Computed values

We ran LDA on In on the Nb site (In_Nb) in SnNbS4 (space group P3m1, trigonal) (1 out of 4) (remark: doubtful: it includes the strain energy of another functional's geometry) and found that its substitution energy E_sub is 2.26 eV.
When a neutral Mo vacancy defect (Vac_Mo) in MoNbS4 (space group P-6m2, hexagonal) (relative to the pure elements, supercell of 24 atoms) is calculated with r²SCAN (remark: doubtful: it includes the strain energy of another functional's geometry), the defect formation enthalpy ΔHf is 6.98 eV.
We ran r²SCAN on Th2Ga (space group I4/mcm, tetragonal) and found that its lattice constant a is 7.539 Å and its lattice constant c is 5.852 Å. Experimentally, it has a = 7.481, c = 5.95 Å (diffraction).
We ran r²SCAN on Ga substituting for Cd (site 2 of 4) in MgCd4Zn3O8 (space group Pm) (25% Ga) and found that its lattice constant a is 7.998 Å, its cell parameter along the b axis is 3.331 Å, its lattice constant c is 8.160 Å, its average of the 4 shortest interatomic distances from the doping site is 1.914 Å and its volume change per atom is -3.168 %.
We ran GGA-PBEsol on Li4CuAg3S4 (space group I-42m, tetragonal) and found that its VRH shear modulus G is 20.83 GPa, its aggregate Young's modulus Y (VRH) is 56.45 GPa, its maximum zone-centre phonon frequency ω_max of the modelled cell is 388.1 1/cm and its energy of mixing ΔE_mix (reference states: LiCuS and LiAgS, both in space group P42/mmc) is 1.417 meV/atom.
When the (10-11) surface of LaAu2 (space group P6/mmm) (10.8 Å film) is calculated with LDA (VWN), the density of states within about 0.2 eV of the Fermi energy is 0.786 states/eV per atom.
We ran SevenNet-l3i5 (machine-learned potential) on a neutral W vacancy defect (Vac_W) (site 2 of 2) in W2MoN3 (space group Amm2, orthorhombic) (relative to the pure elements, supercell of 30 atoms) and found that its defect formation enthalpy ΔHf is -1.10 eV.
When the (110) surface of zinc-blende GaN (space group F-43m) (15.9 Å film) is calculated with GGA-PBEsol, the electron affinity (EA) is 4.26 eV. As measured, GaN (P63mc) has an electron affinity of 4.1 eV (n-type).